First-principles data

According to PET-OMAD-S+D3(BJ) (machine-learned potential), AlIn2TeSe2 (Cm) has a V/N of 27.7 Å3/atom. According to r²SCAN, MgLa2CrO6 (R-3) (+0.8% biaxial strain in the (0001) plane) has a V/N of 11.9 Å3/atom. At the rev-vdW-DF2 level, carbon ditelluride (CTe2) (P42/mnm) shows a V/N of 35.0 Å3/atom. At the PET-MAD-S 1.6 (machine-learned potential) level, Ta10Nb3 intermetallic (P-1) (at 3 GPa) shows a V/N of 17.8 Å3/atom. At the LDA level, GaScN2 (P-3m1) shows a V/N of 11.8 Å3/atom. According to r²SCAN, NaYbSe2 (P63/mmc) has a V/N of 25.0 Å3/atom. Measurements on NaYbSe2 (R-3m) find a volume of 24.67 Å³/atom (298 K, diffraction). At the r²SCAN level, Sr2Pd2Ag intermetallic (C2/c) shows a V/N of 24.4 Å3/atom. According to MACE-MPA-0 (machine-learned potential), InScY2Na4S8 (C2/m) has a V/N of 22.2 Å3/atom. At the SevenNet-0 (machine-learned potential) level, ilmenite zinc metastannate shows a V/N of 11.9 Å3/atom. According to MS-PBEl, lithium uranate (Li2UO4) (Cmmm) has a V/N of 13.1 Å3/atom. Experiment gives Li2UO4 (Pnma) a volume of 11.73 Å³/atom (diffraction). According to r²SCAN, tetragonal Mo2B (I4/mcm) has a V/N of 12.1 Å3/atom. When it is measured, the volume is 12.15 Å³/atom (diffraction). At the BEEF-vdW level, CdZnPbHgS4 (Cm) shows a V/N of 27.0 Å3/atom. According to PET-MAD-S 1.6 (machine-learned potential), Ta6SiC2 (P-6) has a V/N of 14.1 Å3/atom. According to CHGNet 0.3.0 (machine-learned potential), SrCoNi3O8 (strontium cobalt nickel oxide) (R-3m) has a V/N of 12.6 Å3/atom. At the PET-MAD-S 1.6 (machine-learned potential) level, ScWMo4 intermetallic (C2/m) shows a V/N of 16.4 Å3/atom. At the SCAN level, SbAlP2 (P-4m2) (at 2 GPa) shows a V/N of 24.1 Å3/atom. According to r²SCAN, V6CrRu intermetallic (Cmmm) has a V/N of 12.9 Å3/atom. At the r²SCAN level, SnGe2Si2 (Imm2) (+3% uniaxial strain along [100]) shows a V/N of 24.3 Å3/atom. According to r²SCAN, CdZn2HgTe4 (cadmium zinc mercury telluride) (I-4) has a V/N of 31.7 Å3/atom. At the PET-OMat-S (machine-learned potential) level, Fe5Al3 intermetallic (Im-3m) (+2% biaxial strain in the (001) plane) shows a V/N of 11.9 Å3/atom. According to PBEsol, Ca2Sn3O8 (calcium tin oxide) (C2/m) has a V/N of 13.9 Å3/atom. According to SevenNet-l3i5 (machine-learned potential), CdHgS2 (cadmium mercury sulfide) (R3m) has a V/N of 26.7 Å3/atom. According to r²SCAN, Mg3Cu2Pb2P4 (magnesium copper lead phosphide) (P-3m1) has a V/N of 19.9 Å3/atom. At the PBEsol level, AgCu2BiF8 (silver copper bismuth fluoride) (I-4) (-1.2% uniaxial strain along [110]) shows a V/N of 13.2 Å3/atom. At the HSE06 level, Y3Tl intermetallic (Pm-3m) (+1.5% biaxial strain in the (111) plane) shows a V/N of 29.6 Å3/atom. According to PBEsol, HfCr4Zn3 intermetallic (P4/mmm) (remark: not the ground state) has a V/N of 14.5 Å3/atom. At the PBEsol level, antimony telluride (Sb2Te3) (R-3c) shows a V/N of 34.9 Å3/atom. In the lab, Sb2Te3 (R-3m) shows a volume of 31.97 Å³/atom (302 K, diffraction). According to PBEsol, orthorhombic ytterbium ferrite (Pnma) has a V/N of 10.2 Å3/atom. When it is measured, the volume is 11.01 Å³/atom (diffraction). According to r2SCAN+D3(BJ), W2MoSe3STe2 (P1) (Cm order with 17% unlike pairs) has a V/N of 22.0 Å3/atom. According to PBEsol, Au2In4Bi (I4mm) has a V/N of 23.3 Å3/atom. At the rVV10 level, niobium disulfide (NbS2) (R-3m) shows a V/N of 20.4 Å3/atom. According to PBEsol, Zr2InB (zirconium indium boride) (R-3m) has a V/N of 18.9 Å3/atom.